DFT results

We ran DFT-PBEsol on CdInAsS (No. 160) (remark: without LO-TO splitting) and found that its ω_max(Γ) is 272 cm-1. We ran DFT-r2SCAN on TaNb5N10 (Cm) and found that its mean Ta–neighbor distance (6 nearest neighbors) is 2.086 angstrom and its mean Nb–neighbor distance (6 nearest neighbors) is 2.091 angstrom. We ran r²SCAN+rVV10 on CaCo2Si2 (No. 139) (uniaxial strain ε = +3% along [110]) and found that its volume per atom is 14.9 Å^3/atom. When wurtzite ZnTe (+3.38% shear deformation between [0001] and [1-100]) is calculated with DD-RSH-CAM, the theoretical minimum direct energy gap is 2.434 eV. Measurements on ZnTe (P63mc) find a band gap of 2.3 eV (nanostructure, micro-photoluminescence of single nanowires at room temperature). When Cs2K2ZnAs2 (No. 166) is calculated with DFT-HSE06, the enthalpy of formation is -0.49 eV/atom. When SrH2SnO2BrCl (No. 8) is calculated with DFT-PBEsol, the softest optical mode frequency at q = 0 (negative if unstable) is 58.60 cm-1, the average high-frequency dielectric constant is 4.104 and the mean long-wavelength refractive index is 2.026. When GeSe (No. 166) (+3.6% shear deformation between [1-100] and [11-20]) is calculated with r²SCAN+rVV10, the energy difference ΔE with respect to the unstrained lattice is 4.231 meV atom⁻¹ and the shear component of the stress tensor is 1.587 GPa. When TaNbCo2SiGe (No. 82) is calculated with DFT-PBEsol, the volume per atom is 14.7 Å^3/atom. When Sc3In2AlN6 (No. 10) is calculated with DFT-HSE06, the theoretical bandgap is 2.13 eV. When Ti4TaCo3 (No. 123) (uniaxial strain ε = +0.8% along [110]) is calculated with DFT-PBEsol, the softest optical mode frequency at q = 0 (negative if unstable) is 66.45 cm-1. When ordered Hf0.25Zr0.75Au2 (No. 71) is calculated with r²SCAN+SOC, the enthalpy of formation is -0.66 eV/atom. We ran DFT-HSE06 on ScCo2Al (No. 225) (fixed ScCo2Sn cell) (remark: doubtful) and found that its softest optical mode frequency at q = 0 (negative if unstable) is 130.2 cm-1.